DFT results

[r2SCAN] Ti3Mo5Rh2 (P4/mmm, #123): net magnetic moment = 0.00 μB per atom
[r2SCAN+rVV10] Ca7Bi3O2 (Cmmm, #65): net magnetic moment = 0.00 μB per atom
[r2SCAN+rVV10] KIn3S5 (R32, #155): net magnetic moment = 0.00 μB per atom
[r2SCAN] SrLaZrTaO4N2 (P2_1, #4): net magnetic moment = 0.00 μB per atom
[r2SCAN] Ni3Ge (I4/mmm, #139): net magnetic moment = 0.00 μB per atom
[r2SCAN] SrFe4O7 (P-31c, #163): net magnetic moment = 0.00 μB per atom
[r2SCAN] LiTi4N4 (I4/m, #87): net magnetic moment = 0.00 μB per atom
[r2SCAN+rVV10] Pb3CdTe4 (Pm-3m): net magnetic moment = 0.00 μB per atom
[HSE06+D3] AgBiO2 (Pca2_1, #29): net magnetic moment = 0.00 μB per atom
[r2SCAN] Sr2N (R-3m, #166): net magnetic moment = 0.00 μB per atom
[r2SCAN+rVV10] Ba3La2Ge2Te4 (R3m, #160): net magnetic moment = 0.00 μB per atom
[r2SCAN] Ba2CaAgHf3TaO12 (P1): net magnetic moment = 0.00 μB per atom
[r2SCAN+rVV10] Sn6As7P (C2): net magnetic moment = 0.00 μB per atom
[r2SCAN] Si16BC14N (P1, #1): net magnetic moment = 0.00 μB per atom
[r2SCAN+rVV10] CuHg (Pm-3m, #221): net magnetic moment = 0.00 μB per atom
[r2SCAN+U] Sr9Ni7O21 (R-3c, #167) (remark: the magnetic order is undecided): net magnetic moment = 0.00 μB per atom
[r2SCAN] Y2GaSi (Amm2, #38): net magnetic moment = 0.00 μB per atom
[optB86b-vdW] (SF3)(BF4) (R3): net magnetic moment = 0.00 μB per atom
[r2SCAN] Ca3CdO4 (I4/mmm): net magnetic moment = 0.00 μB per atom
[r2SCAN+U] Mn2FeO3 (Cmcm, #63): net magnetic moment = 0.00 μB per atom
[r2SCAN] Li2Pd (P6/mmm, #191): net magnetic moment = 0.00 μB per atom
[r2SCAN+rVV10] KNaMg2H2F4 (Immm, #71): net magnetic moment = 0.00 μB per atom
[r2SCAN+rVV10] MgZn2In9As3Se12 (P1, #1): net magnetic moment = 0.00 μB per atom
[r2SCAN] Fe3Ge (Pm-3m): net magnetic moment = 1.95 μB per atom [lab value: net moment 1.65 μB/atom (by magnetisation measurements)]